Experimentally, CoFe (CuZn type, Pm-3m) has an ordered moment of 3 μB (for Fe, ordered state).
Q: What does PW91 give for CoFe (R-3m)?
A: The density of states within about 0.2 eV of the Fermi level is 1.105 states/eV per atom, the mean Fermi velocity is 2.873 10⁵ m/s, the spin polarisation near the Fermi level is -58.96 % and the largest spin moment on one atom is 2.509 μB.

Q: What does HSE06@PBE give for Al5Ga3N8 (P-4) (biaxially strained by -2.4% in the (100) plane)?
A: The calculated band gap is 4.5 eV.

Task: estimate the DFT-PBE result for LiAgH2 (Pmn21).
Answer: transverse speed of sound in a polycrystal 2.209 km/s and elastic Debye temperature 333.0 K

Q: What does DFT (LDA) give for SnZr2MoS8 (P3m1)?
A: The density of states within about 0.4 eV of the Fermi level is 0.253 states/eV per atom.

Task: estimate the PET-OMAD-S (machine-learned potential) result for Nb4V2C3 (C2/m).
Answer: volume 13 Å³/atom

Q: What does DFT (LDA) give for a sheet of VWTe4?
A: The net moment is 0.0 μB/atom.

Q: What does PET-OMat-S (machine-learned potential) give for MnFeNi6 (P4/mmm) (biaxially strained by -2.25% in the (110) plane)?
A: The volume is 11 Å³/atom.

Task: estimate the DFT-PBEsol result for HfVTi2O8 (P422).
Answer: calculated band gap 0.0 eV

Q: What does DFT-PBE give for PbHfO2S (P4/mmm) (at 10 GPa)?
A: The calculated band gap is 1.4 eV.

Q: What does DFT-PBE give for TiMn2 (P63/mmc) (uniaxial strain ε = +1.5% along [1-100])?
A: The density of states within about 0.4 eV of the Fermi level is 1.275 states/eV per atom.

Experimentally, SiO2 (P42/mnm) at ambient pressure has a volume of 7.77 Å³/atom (300 K, diffraction).
Task: estimate the DFT-PBEsol result for stishovite (silicon dioxide) (at 6 GPa).
Answer: volume 8 Å³/atom

Task: estimate the revTPSS result for BiSbSeTe2 (Imm2) (remark: doubtful: it includes the strain energy of another functional's geometry).
Answer: energy of formation 0.0 eV/atom

Task: estimate the DFT-PBE result for SrAl6ZrO12 (C2) (biaxially strained by -2% in the (100) plane).
Answer: longest distance from Sr to its first shell of neighbours 2.392 Å and strain normal to the (100) plane 1.065 %

In the lab, Cu (Fm-3m) shows a shear modulus of 45.5 GPa (polycrystal, 291 K, worked, oscillation method), a Young's modulus of 130 GPa (soft), a C11 of 168.4 GPa (fcc) and a C12 of 122.5 GPa (fcc, single crystal, 298 K).
Q: What does DFT (r2SCAN) give for Cu (Fm-3m)?
A: The density of states within about 0.2 eV of the Fermi level is 0.286 states/eV per atom, the mean Fermi velocity is 11.41 10⁵ m/s, the shear modulus (Hill average) is 57.58 GPa, the Young's modulus (Hill average) is 154.5 GPa, the elastic constant C11 is 200.9 GPa and the elastic constant C12 is 143.6 GPa.

Q: What does DFT-PBE give for HfSnSe4 (Imma) (constrained to the HfSnS4 lattice)?
A: The calculated band gap is 0.0 eV.

Task: estimate the DFT-PBE result for Ga2AlAs3 (Imm2) (uniaxial strain ε = +1.6% along [010]).
Answer: longest distance from Ga to its first shell of neighbours 2.506 Å and mean transverse strain -0.363 %

Task: estimate the RPBE result for lanthanum zirconium oxide (Fd-3m) (uniaxial strain ε = +1.5% along [001]).
Answer: mean electron mass 1.17 m_e

Q: What does PBE+U give for PtMn3O7 (P21/m)?
A: The lattice constant a is 6.446 Å, the lattice constant b is 3.643 Å, the lattice constant c is 10.65 Å and the β of the conventional cell is 95.20 °.

Task: estimate the DFT-PBEsol result for Sr2HfZrO6 (I4/m).
Answer: mean electron mass 0.66 m_e

Q: What does revPBE+D3 give for Zn2SSe (P-4m2) (remark: without LO-TO splitting)?
A: The top optical phonon is 314 cm-1.

Q: What does MACE-MPA-0 (machine-learned potential) give for BaPbZr2O6 (Cmmm)?
A: The shear modulus (Hill average) is 78.13 GPa, the Young's modulus (Hill average) is 199.3 GPa, the energy relative to the Amm2 structure is 9.12 meV/atom, the Poisson's ratio (Hill average) is 0.276, the longitudinal speed of sound in a polycrystal is 6.061 km/s and the transverse speed of sound in a polycrystal is 3.374 km/s.

Q: What does PET-MAD-S 1.6 (machine-learned potential) give for CuCdInO3 (P3m1) (at 15 GPa)?
A: The volume is 11 Å³/atom.

Q: What does rigid-ion Morse (force field) give for SnGeSi2O8 (C2)?
A: The lowest optical phonon at the zone centre (negative if imaginary) is 45.83 cm⁻¹.

Q: What does vdW-DF-cx give for In3Cu5O4 (C2/m)?
A: The volume is 16 Å³/atom.

Q: What does DFT-PBE give for LiCuTi4S8 (F-43m)?
A: The volume is 18 Å³/atom.

Task: estimate the MACE-MPA-0+D3(BJ) (machine-learned potential) result for Mg3Be3Zn2S8 (C2/m).
Answer: energy of formation -1.0 eV/atom

Measurements on Mg2Ge (Fm-3m) find a shear modulus of 46.8 GPa (Voigt average from measured stiffnesses), a C11 of 117.9 GPa, a C12 of 23 GPa (single crystal, 298 K, adiabatic) and a C44 of 46.5 GPa.
Q: What does DFT-PBEsol give for antifluorite dimagnesium germanide (Fm-3m)?
A: The shear modulus (Hill average) is 43.61 GPa, the Young's modulus (Hill average) is 102.7 GPa, the elastic constant C11 is 112.2 GPa, the elastic constant C12 is 23.53 GPa, the elastic constant C44 is 43.13 GPa and the Poisson's ratio (Hill average) is 0.178.

Task: estimate the CHGNet 0.3.0 (machine-learned potential) result for HfMoO5 (I4mm).
Answer: volume 19 Å³/atom

Q: What does GW (G₀W₀@PBEsol) give for BaMgSe2 (R-3m)?
A: The calculated smallest direct gap is 2.943 eV.

Task: estimate the GW (G₀W₀@PBE) result for Pb2ZrTiO6 (P4/mmm).
Answer: calculated band gap 2.6 eV

Q: What does GFN1-xTB (tight binding) give for bcc Sn (Im-3m)?
A: The energy relative to the P63/mmc structure is -1163 meV/atom.

Measurements on Zn2SiO4 (R-3) find a formation enthalpy of -1636.7 kJ/mol (298 K).
Task: estimate the SCAN result for zinc orthosilicate (I-42m) (remark: doubtful: it includes the strain energy of another functional's geometry).
Answer: energy of formation -2.3 eV/atom